orthorhombic KVOSe in Pmm2 by PBEsol => heat of formation -1.27 eV/atom
monoclinic HfVTe4 in P2/m by rev-vdW-DF2 => heat of formation -0.54 eV/atom
wurtzite MgSe in P63mc by LDA => heat of formation -1.18 eV/atom [observed: MgSe (Fm-3m): formation enthalpy -293 kJ/mol (powder, tabulated experimental enthalpy)]
cubic ordered Cd0.25Zn0.75Se in P-43m by MACE-MPA-0 (machine-learned potential) => heat of formation -0.69 eV/atom